r²SCAN run on Zn4Te3Se (space group Amm2, #38) finished: cell volume per atom = 28.5 Å^3/atom
HSE06 run on Tl2Ga3P3S3 (space group Pm, #6) finished: cell volume per atom = 23.8 Å^3/atom
r²SCAN run on Mg3Co2Cu (space group Cmmm, #65) finished: cell volume per atom = 13.8 Å^3/atom
MACE-MPA-0 (machine-learned potential) run on MgIn2Se2Te2 (space group C2, #5) finished: cell volume per atom = 33.4 Å^3/atom
SOGGA run on RbVOBr4 (space group C2, #5) finished: cell volume per atom = 27.8 Å^3/atom
PBEsol run on Cd2Gd2NiPtGe4 (space group C222, #21) finished: cell volume per atom = 18.6 Å^3/atom
PET-OMAD-S (machine-learned potential) run on WMoSiGe3 (space group Cm, #8) finished: cell volume per atom = 14.5 Å^3/atom
HSE06 run on Sc2InAl3N6 (space group P-3m1, #164) finished: cell volume per atom = 10.0 Å^3/atom
HSE06 run on Y3ZnIn2 (space group P4/mmm, #123) finished: cell volume per atom = 25.3 Å^3/atom
PBEsol run on Cd3HgZn3Se7 (space group R3m, #160) finished: cell volume per atom = 25.7 Å^3/atom
PET-OMAD-S (machine-learned potential) run on In3Al2GaP6 (space group C2/m, #12) finished: cell volume per atom = 18.2 Å^3/atom
SG4 run on cubic BZO (space group Pm-3m, #221) finished: cell volume per atom = 14.6 Å^3/atom; vs expt.: volume = 14.73 Å³/atom (diffraction)
PBEsol+D3(BJ) run on AgGaBr4 (space group C2) finished: cell volume per atom = 28.9 Å^3/atom
SOGGA11 run on SbCrO3 (space group R3c) finished: cell volume per atom = 12.5 Å^3/atom
vdW-DF3-opt2 run on Zr4Ta4Se3S (space group I4mm) finished: cell volume per atom = 19.4 Å^3/atom
r²SCAN run on HfPtCuSi2 (space group I-4m2, #119) finished: cell volume per atom = 14.9 Å^3/atom
optB88-vdW run on MoP (space group P-6m2), +0.5% biaxial strain in the (0001) plane finished: cell volume per atom = 14.8 Å^3/atom; vs expt.: unstrained MoP (P-6m2): volume = 14.35 Å³/atom (diffraction)
PET-MAD-S 1.6 (machine-learned potential) run on InGaO3 (space group R3c), -0.75% biaxial strain in the (0001) plane finished: cell volume per atom = 10.9 Å^3/atom; vs expt.: unstrained InGaO3 (P63/mmc): volume = 11.42 Å³/atom (diffraction)
r²SCAN run on Y2SiGe (space group Amm2, #38) finished: cell volume per atom = 22.2 Å^3/atom
LDA run on Ru2B3 (space group P63/mmc, #194) finished: cell volume per atom = 9.0 Å^3/atom; vs expt.: volume = 9.36 Å³/atom (diffraction)
LDA run on Cu4SnSiS6 (space group Cm, #8), -3.6% biaxial strain in the (001) plane finished: cell volume per atom = 17.0 Å^3/atom
r²SCAN run on BaIrRhO6 (space group P312, #149), -0.5% uniaxial strain along [0001] finished: cell volume per atom = 14.8 Å^3/atom
HSE06 run on HfCo2Al (space group I4/mmm, #139) (remark: doubtful) finished: cell volume per atom = 14.7 Å^3/atom
r²SCAN run on AgCuV2O4 (space group P-6m2, #187) (remark: doubtful) finished: cell volume per atom = 12.0 Å^3/atom
rev-vdW-DF2 run on 2H-tungsten(IV) selenide finished: cell volume per atom = 20.6 Å^3/atom; vs expt.: volume = 20.15 Å³/atom (diffraction)
PBEsol run on Ga3Al2N3P2 (space group R3m, #160) finished: cell volume per atom = 14.3 Å^3/atom
PBEsol run on Sn3Ge8Pb (space group P3m1, #156), -2.25% biaxial strain in the (11-20) plane finished: cell volume per atom = 26.4 Å^3/atom
r²SCAN run on RbAgAlF6 (space group C2, #5) finished: cell volume per atom = 17.0 Å^3/atom
optPBE-vdW run on ZrHfNbN3 (space group P3m1, #156), -0.75% biaxial strain in the (0001) plane finished: cell volume per atom = 11.5 Å^3/atom
SevenNet-l3i5 (machine-learned potential) run on WV2 (space group Fd-3m, #227) finished: cell volume per atom = 14.3 Å^3/atom
N12 run on Ca6S5 (space group C2/m) finished: cell volume per atom = 24.0 Å^3/atom
HISS run on PtAuBi3 (space group P21/m, #11) finished: cell volume per atom = 25.8 Å^3/atom